Calculations on ilmenite-type sodium bismuthate with r2SCAN yield a cell volume per atom of 14.3 Å3/atom. Measurements on NaBiO3 (R-3) find a volume of 14.31 Å³/atom (diffraction).
With r2SCAN+U, we obtain for BiCo3O6 (space group P1) a cell volume per atom of 11.1 Å3/atom.
With PBE, we obtain for La2Os (space group I4/mmm) a cell volume per atom of 25.0 Å3/atom.
Calculations on sinhalite (MgAlBO4) with r2SCAN yield a cell volume per atom of 8.6 Å3/atom. When MgAlBO4 (Pnma) is measured, the volume is 8.66 Å³/atom (diffraction).